Task: estimate the LDA (VWN) result for SnPtS4 (tin platinum sulfide) (space group P2/m).
Answer: theoretical bandgap 0.59 eV

Q: What does DFT-PBEsol give for HfZrNbN3 (hafnium zirconium niobium nitride) (space group I4mm) ((110) biaxial strain, ε = +1%)?
A: The strain energy per atom is 4.445 meV atom⁻¹ and the mean in-plane stress σ_∥ (positive = tensile) is 6.410 GPa.

Measurements on Hf (P63/mmc) find a volume of 22.35 Å³/atom (diffraction).
Task: estimate the DFT-PBEsol result for hcp Hf (space group P6_3/mmc).
Answer: average volume per atom 21.6 Å^3/atom

Q: What does MACE-MPA-0 (machine-learned potential) give for CrVCN (space group P4/mmm)?
A: The Hill shear modulus is 143.4 GPa, the Young's modulus E in the Hill approximation is 368.0 GPa, the second-order elastic constant C11 is 479.4 GPa, the second-order elastic constant C12 is 240.3 GPa, the second-order elastic constant C13 is 122.5 GPa and the second-order elastic constant C33 is 611.8 GPa.

Task: estimate the DFT-r2SCAN result for VHf2NbO8 (vanadium hafnium niobium oxide) (space group I-4).
Answer: theoretical density 8.112 g/cc, avg. NN distance r_NN 1.952 angstrom, a 4.987 angstrom, cell parameter along the c axis 10.35 angstrom and average distance from the V site to its 4 nearest neighbors 1.945 angstrom

Task: estimate the PBE+U result for Eu4SnSb2 (europium tin antimonide) (space group I-42d).
Answer: average volume per atom 34.7 Å^3/atom

Task: estimate the DFT-PBEsol result for ordered In0.5Al1.5O3 (space group R3).
Answer: Θ_D (elastic) 747.6 K

Q: What does Stillinger-Weber (force field) give for a two-dimensional (2D) nanosheet of ordered W0.5Mo0.5S2 (+1% in-plane uniaxial strain perpendicular to the shortest lattice vector)?
A: The strain energy per atom is 0.980 meV atom⁻¹ and the 2D uniaxial stress σ (positive in tension) is 1.092 N/m.

Q: What does GW (G0W0 from PBE) give for BaAg2Se2 (space group P-3m1)?
A: The theoretical direct band gap is 1.230 eV.

Q: What does PBE+D3(BJ) give for ordered Hf0.5Zr0.5Cl4 (space group P2) ((001) biaxial strain, ε = +1.5%)?
A: The theoretical bandgap is 3.62 eV.

Q: What does DFT-PBE give for CoCuAl (space group F-43m)?
A: The average volume per atom is 14.1 Å^3/atom.

Task: estimate the GFN1-xTB (tight binding) result for B2NP (space group Pmm2) (remark: doubtful).
Answer: effective mass of electrons 0.62 m0

Task: estimate the DFT-PBE result for Nb4CN3 (space group Pmm2) (remark: doubtful: it includes the strain energy of another functional's geometry).
Answer: relative energy E_rel (reference: Fmm2 ordering) -0.906 meV atom⁻¹

Q: What does TPSS give for TaWSi4 (tantalum tungsten silicide) (space group C2/m)?
A: The density of states N(E) averaged over approximately E_F ± 0.2 eV is 0.240 states/eV per atom.

Task: estimate the DFT-PBE result for ZrGeSi (space group Fdd2) (P = 1.5 GPa).
Answer: average volume per atom 17.2 Å^3/atom

Task: estimate the DFT-PBEsol result for Zr6CO (space group P312).
Answer: average volume per atom 18.0 Å^3/atom